[r2SCAN] YSn4Te2 (0001) surface in P-3m1: surface energy = 0.03 J m⁻²
[r2SCAN+rVV10] Na3SbO4 in P2/c: magnetic moment per atom = 0.00 μB per atom
[HSE06+D3] InClF2 in Cmcm: calculated direct gap E_g^dir = 4.67 eV, calculated electronic band gap E_g with SOC included = 4.65 eV, ρ = 4.25 g cm⁻³, signed distance to the hull of all other phases (positive above) = 37 meV atom⁻¹
[r2SCAN] CrTaO4 in P-421m: incompressibility = 235 GPa; vs measured: CrTaO4 (alloy, P42/mnm): bulk modulus 181 GPa
[r2SCAN+D4] TiVTe4 in P2/m: average volume per atom = 26.9 Å^3/atom
[HSE06] ordered SrSe0.75S0.25 in Pm-3m: calculated E_gap = 3.14 eV
[r2SCAN] CaAgTlIn in P21/m: formation energy per atom = -0.31 eV per atom
[r2SCAN] Ag2Au7Al3O6 in C2/m: average volume per atom = 13.2 Å^3/atom
[r2SCAN, of the electrons alone, at long wavelengths] SrTa2O6 in Pnma: optical birefringence = 0.189, refraction index = 2.114
[the study of a defect (r2SCAN, against HSE06's band edges)] SrAl2O4 in Pnma, Ag interstitial: defect formation energy for a midgap Fermi level, minimized over the allowed atomic chemical potentials = 7.30 eV, E_f(Ag_i) at E_F = E_VBM + E_g/2 with μ_Ag at its elemental value = 7.30 eV
[HSE06] Y7ScO12 in R-3: average volume per atom = 14.4 Å^3/atom
[r2SCAN] WMnIr2 in P4/mmm: formation energy per atom = -0.38 eV per atom
[r2SCAN] Li3Cu4O8 (100) surface in P-1: surface energy = 0.40 J m⁻²
[r2SCAN] cubic ZrAl3: average volume per atom = 17.1 Å^3/atom; vs measured: ZrAl3 (I4/mmm): volume 17.28 Å³/atom (diffraction)
[r2SCAN+U+rVV10] TiO(SO4) in P4/n: ρ = 3.44 g cm⁻³, signed distance to the hull of all other phases (positive above) = 32 meV atom⁻¹; vs measured: TiO(SO4) (phase not stated): density 2.96 g/cm³
[r2SCAN] Pd2CuAl3 in P-3m1: average volume per atom = 13.8 Å^3/atom
[r2SCAN] Li2MoO4 in I-42d: formation energy per atom = -2.31 eV per atom; vs measured: Li2MoO4 (R-3): formation enthalpy -2.251 eV/atom (298 K)
[r2SCAN] Ca5Ga6V4O24 (101) surface in I4122 (remark: may be polar): surface energy = 1.43 J m⁻²
[HSEsol] Cs24Sn7As2Te23 in P1: average volume per atom = 45.6 Å^3/atom
[HSE06] Na2ScSbSe4 in R-3m: calculated direct gap E_g^dir = 1.84 eV
[r2SCAN+U] CuCrO4 in Imma: maximum local magnetic moment = 0.71 μB, magnetization = 0.00 T, FM stabilisation energy against the most favourable competing order = -3 meV per magnetic atom
[r2SCAN+rVV10] Nb4Mo10P7S14 in P321: formation energy per atom = -0.95 eV per atom
[HSE06] Li4Zn3S5 in P-4m2: calculated E_gap = 3.59 eV
[HSE06] NdNb3O9 in Pna21 (remark: 4f levels left out): calculated E_gap = 3.64 eV
[r2SCAN] HfN in P63/mmc: ρ = 13.76 g cm⁻³, signed distance to the hull of all other phases (positive above) = 32 meV atom⁻¹, cohesive energy (E_coh) = 7.46 eV per atom, DOS(E_F) = 0.31 per eV per atom; vs measured: HfN (Fm-3m): cohesive energy 371 kcal/mol; HfN (NaCl type, Fm-3m): density 13.936 g/cm³ (powder, 302 K, X-ray diffraction)
[r2SCAN+U] Cs3Mo2O8 in C2/m: ρ = 4.23 g cm⁻³, signed distance to the hull of all other phases (positive above) = 84 meV atom⁻¹
[r2SCAN] Hf6Ge7Se7 in I4/mmm: ρ = 9.12 g cm⁻³, signed distance to the hull of all other phases (positive above) = 91 meV atom⁻¹, cohesive energy (E_coh) = 5.08 eV per atom, DOS(E_F) = 0.16 per eV per atom
[r2SCAN+U+rVV10] VO2F in C2/c: ρ = 3.41 g cm⁻³, signed distance to the hull of all other phases (positive above) = 54 meV atom⁻¹
[HSE06] LiY7Ni7TiF40 in P1 (remark: the magnetic order is undecided): maximum local magnetic moment = 1.76 μB, magnetization = 0.03 T, FM stabilisation energy against the most favourable competing order = -6 meV per magnetic atom
[r2SCAN] Sc5Pd4Pt5ZnSn4 in Imm2 (remark: with spin-orbit coupling): signed distance to the hull of all other phases (positive above) = 56 meV atom⁻¹
[r2SCAN] Ag3Zn8AuSc4O16 in P-3m1: shear modulus = 42 GPa, Young's modulus E = 114 GPa
[r2SCAN] ordered Cd0.5Zn0.5GeN2 in I-4: magnetic moment per atom = 0.00 μB per atom